Computed values

At the WC level, Co3Si in P63/mmc (+3% uniaxial strain along [0001]) shows a calculated bandgap of 0.0 eV. Experimentally, unstrained Co3Si (phase not stated) has a band gap of 0 eV (metallic, no gap).
According to r²SCAN, ordered Fr$_2$MgSe$_{1.5}$S$_{0.5}$ in Cm has a lattice parameter a of 16.30 Å, a lattice parameter b of 6.772 Å, a lattice parameter c of 7.727 Å, a ρ of 5.258 g/cm³, an average nearest-neighbor distance of 3.004 Å and a β (conventional cell) of 116.4 degrees.
According to vdW-DF-C09, Hf$_3$Nb$_3$N$_4$O$_6$ in Amm2 (remark: doubtful: the average over energy may be far from the value at the Fermi level itself, and can even change the other way) has a D(E) averaged from about 0.4 eV below to about 0.4 eV above E$_F$ of 0.284 states/eV per atom.
According to r²SCAN, Ga$_2$Al$_2$B$_3$P$_7$ in R3m has a lattice parameter a of 3.580 Å, a lattice parameter c of 62.56 Å, a ρ of 3.175 g/cm³ and an average nearest-neighbor distance of 2.130 Å.
According to MACE-MPA-0 (machine-learned potential), Tl$_2$MnSnTe$_4$ in I$\bar{4}$2m has a V/N of 34 A^3/atom. When it is measured, the volume is 31.72 Å³/atom (175 K, diffraction).
At the GGA-PBEsol level, FeCoPt$_2$Ni$_2$ in P$\bar{6}$m2 shows a total magnetic moment per atom of 1.1 Bohr magnetons per atom.
At the HSE level, TiBi in P2$_1$3 (cell parameters taken from ZrBi) shows a bulk modulus of 50 GPa.
According to PET-OMat-S (machine-learned potential), Pt3Ni5Ge3Si5 in Cm (remark: without LO-TO splitting) has an ω$_{max}$(Γ) of 388 cm⁻¹.
According to r²SCAN, Ge2TeS3 in C2 (+1% uniaxial strain along [010]) has a CBM effective mass of 0.80 m₀.
At the GFN1-xTB (tight binding) level, PtNb$_2$S$_6$ in C2/m (at p = 4.5 GPa) shows a D(E) averaged from about 0.2 eV below to about 0.2 eV above E$_F$ of 0.356 states/eV per atom.
According to GGA-PBEsol, NaAlSiSe$_4$ in I$\bar{4}$ (remark: without LO-TO splitting) has an ω$_{max}$(Γ) of 415 cm⁻¹.
At the r²SCAN level, Zr$_2$NiSbP in P6$_3$/mmc ((0001)-plane biaxial strain: +1.2%) shows a D(E) averaged from about 0.2 eV below to about 0.2 eV above E$_F$ of 0.526 states/eV per atom, a strain energy E$_s$ of 2.118 meV atom⁻¹ and an avg. in-plane stress (+ = tension) of 1.858 GPa.
According to GGA-PBEsol, ordered In$_{0.75}$Ga$_{0.25}$As$_{0.75}$Sb$_{0.25}$ in Amm2 (remark: without LO-TO splitting) has an ω$_{max}$(Γ) of 231 cm⁻¹.
According to GGA-PBEsol, Na2AuGaF6 in C2/m (on the lattice of Ag2AuGaF6) has a Debye temperature from elastic constants of 240.8 K.
At the HSE level, CuAlSnSe$_4$ in Imma (remark: doubtful: it includes the strain energy of another functional's geometry) shows a ΔE$_f$ of -0.6 eV atom⁻¹.
At the MS1 level, Pd2USi2 in I4/mmm ((001)-plane biaxial strain: +1.2%) shows a total magnetic moment per atom of 0.0 Bohr magnetons per atom.